Simulation summary

| crystal | symmetry | system | method | remark | result | lab value |
|---|---|---|---|---|---|---|
| orthorhombic Cu₂GeSe₃ | - | under uniaxial strain of +1.5% in the [010] direction | PET-OMat-S (machine-learned potential) | - | volume 22.4 A^3/atom | unstrained Cu2GeSe3 (Cc): volume 21.48 Å³/atom (293 K, diffraction) |
| TaW₂N₃ | R32 | using the TaV₂N₃ cell parameters | TM | - | DOS within ~0.2 eV of EF 0.395 states/eV per atom | - |
| Ca₄Zn₂N₂BiSb | P4/mmm | [001]–[110] shear strain: +1.5% | PBEsol | - | DOS within ~0.2 eV of EF 0.101 states/eV per atom; E_strain 0.832 meV/atom; τ_shear 0.891 GPa | - |
| Li₂YSbS₄ | I4̄m2 | - | SCAN | - | volume 20.4 A^3/atom | - |
| Na₄MgSi₂Se₆ | C2 | -3% strain along the [100] axis, no transverse cell relaxation | PBEsol | - | CBM effective mass 0.70 mₑ | - |
| CrWN₂ | Cm | - | PBEsol | - | a 4.918 Å; b-axis length 2.879 Å; c lattice constant 5.512 Å; density 11.74 g/cc; average distance from each atom to its closest neighbor 2.095 Å; β angle of the conventional unit cell 107.0 ° | - |
| Be₂Hf | P6/mmm | under uniaxial strain of +2.25% in the [112̄0] direction | HSE12s | - | DOS within ~0.2 eV of EF 0.412 states/eV per atom; average vF 6.496 10⁵ m/s; E_strain 5.093 meV/atom; applied uniaxial stress (σ > 0 for tension) 5.399 GPa | - |
| Rh₃ReAs₄ | Pm | - | vdW-DF-C09 | - | DOS within ~0.2 eV of EF 0.540 states/eV per atom | - |
| CaZrSiGeO₇ | P1 | under biaxial strain of -1.6% in the (001) plane | HSE06 | - | computed VBM–CBM gap 6.52 eV | - |
| LuGaO3 | Pm-3m | - | MACE-MPA-0 (machine-learned potential) | - | lowest q = 0 optical phonon frequency ν_opt (minus sign if imaginary) -178.7 cm-1 | - |
| NiAgCu₁₂Ge₂ | Imm2 | - | PBEsol | - | volume 12.0 A^3/atom | - |
| BiO2 | C2/c | +1.5% biaxial strain in the (100) plane | PBEsol | - | computed VBM–CBM gap 1.07 eV | unstrained BiO2 (monoclinic, C2/c): optical gap 2.0 eV (powder, UV-Vis diffuse reflectance) |
| V3As2 | P4/m | - | PBEsol | - | a 9.318 Å; c lattice constant 3.250 Å; density 7.125 g/cc; average distance from each atom to its closest neighbor 2.451 Å; minimum distance from As to its nearest neighbors 2.404 Å; longest As–X distance (X = first-shell neighbor) 2.694 Å | a = 9.413, c = 3.336 Å (single crystal, X-ray diffraction) |
| Ag₃In₅ | Pmmm | - | AM05 | - | volume 21.5 A^3/atom | - |
| PtPdAuGa | P4mm | - | PBEsol | - | formation energy -0.42 eV atom⁻¹ | - |
| Li₂MgGeS₄ | I4̄ | - | r²SCAN | - | volume 20.8 A^3/atom | - |
| As₂Se₃ | C2/m | under uniaxial strain of +2% in the [010] direction | PBE0 | - | computed smallest direct gap 1.599 eV | unstrained As2Se3 (phase not stated): smallest direct gap 2.2 eV (single crystal, optical absorption and photoconduction) |
| Mg₃ZnTi₂Si₂O₁₂ | P1 | - | LAK | - | volume 11.2 A^3/atom | - |
| NaIrS2 | P-3m1 | - | vdW-DF-cx | - | lowest q = 0 optical phonon frequency ν_opt (minus sign if imaginary) 137.3 cm-1 | - |
| Al₂AsSb | R3m | - | SevenNet-l3i5 (machine-learned potential) | without LO-TO splitting | highest phonon wavenumber at q = 0 (without LO–TO splitting) 348 cm-1 | - |
| La₂NiAs | Pnma | - | BEEF-vdW | - | volume 25.2 A^3/atom | - |
| AgZnBi | C2/m | under biaxial strain of +1.2% in the (010) plane | HISS | - | DOS within ~0.2 eV of EF 0.214 states/eV per atom; E_strain 0.326 meV/atom; average in-plane normal stress (+ tensile, − compressive) 0.407 GPa | - |
| CoNi₅ | P6̄2m | under biaxial strain of +2% in the (0001) plane | r²SCAN | - | total magnetic moment per atom 0.93 Bohr magnetons per atom | - |
| MoMnIr6 | P-6m2 | - | HSE06 | not the ground state | computed VBM–CBM gap 0.00 eV | - |